| crystal | symmetry | case | theory | bulk modulus K [GPa] | lab value |
|---|---|---|---|---|---|
| BeAg2GeSe4 | I-4 | - | DFT (PBEsol) | 63 | - |
| Sc3GeO | No. 221 | - | vdW-DF3-opt2 | 114 | - |
| indium aluminum gallium antimonide (In2AlGa3Sb6) | No. 1 | - | MACE-MPA-0 (machine-learned potential) | 46 | - |
| zirconium tin carbide (ZrSn2C3) | No. 44 | - | PET-OMat-S (machine-learned potential) | 126 | - |
| lanthanum silver indium oxide (LaAg2InO4) | No. 164 | - | SevenNet-0 (machine-learned potential) | 84 | - |
| CuHgInTe3 | Cm | - | DFT (PBEsol) | 47 | - |
| barium strontium tin germanide (BaSr3SnGe3) | No. 25 | - | hybrid DFT (HSE06) | 37 | - |
| BaCa2PSb | No. 99 | - | PET-MAD-S 1.6 (machine-learned potential) | 29 | - |
| potassium copper phosphide (K3Cu3P2) | No. 166 | - | PET-OMAD-S (machine-learned potential) | 28 | - |
| niobium ruthenium aluminum nitride (Nb4RuAlN2) | No. 187 | - | DFT (PBEsol) | 223 | - |
| CaB2SiS6 | No. 1 | - | DFT (PBEsol) | 46 | - |
| Li-Pb compound Li2Pb | No. 63 | - | DFT (PBEsol) | 31 | - |
| cadmium mercury zinc telluride (CdHgZnTe3) | No. 156 | - | Stillinger-Weber (force field) | 47 | - |
| gold bismuth telluride (AuBiTe2) | No. 166 | - | hybrid DFT (HSE06) | 62 | - |
| pyrite-type SiN2 | - | - | DFT (r2SCAN) | 351 | bulk modulus 354 GPa |
| Al4AsSbBi2 | No. 10 | - | PET-MAD-S 1.6 (machine-learned potential) | 62 | - |
| SrPt3O6 | Cmmm | - | DFT (r2SCAN) | 201 | - |
| TaTi2Si3C6 | P3m1 | - | PET-MAD-S 1.6 (machine-learned potential) | 190 | - |
| Al4BP5 | R3m | - | PET-OMAD-S (machine-learned potential) | 90 | - |
| strontium gallium germanide (Sr2Ga3Ge) | No. 25 | - | DFT (PBEsol) | 50 | - |
| K2SeSO5 | No. 1 | - | MACE-MPA-0 (machine-learned potential) | 12 | - |
| ZnInGaSeS2Te | No. 1 | - | DFT (PBEsol) | 39 | - |
| ScAlB4 | P6/mmm | 1 + 1 superlattice | PET-OMat-S (machine-learned potential) | 191 | - |
| SrCa2Sb2 | P-3m1 | - | DFT (PBEsol) | 33 | - |